DFT results

- FeGe2 (I4/mcm, tetragonal): MACE-MPA-0 (machine-learned potential) (remark: not the ground state) volume 14.6 Å³ per atom
- GaInN3Sc (Cm, monoclinic): DFT (PBEsol) volume 11.4 Å³ per atom
- Be (P63/mmc): DFT (PBEsol) volume 7.9 Å³ per atom; vs experiment: volume 8.11 Å³/atom (diffraction)
- F6InSc (R-3, rhombohedral): DFT (PBEsol) volume 16.2 Å³ per atom
- Ba3In2O6 (I4/mmm, tetragonal): SevenNet-0+D3(BJ) (machine-learned potential) volume 17.7 Å³ per atom; vs experiment: volume 17.33 Å³/atom (diffraction)
- NbS2Se2W (Pm, monoclinic): GFN1-xTB (tight binding) volume 17.1 Å³ per atom
- O6PbSc2Sn (R3, rhombohedral): DFT (PBEsol) volume 12.9 Å³ per atom
- AgAl (P-3m1): DFT (PBE) volume 17.1 Å³ per atom; vs experiment: AgAl (R-3m): volume 17.18 Å³/atom (diffraction)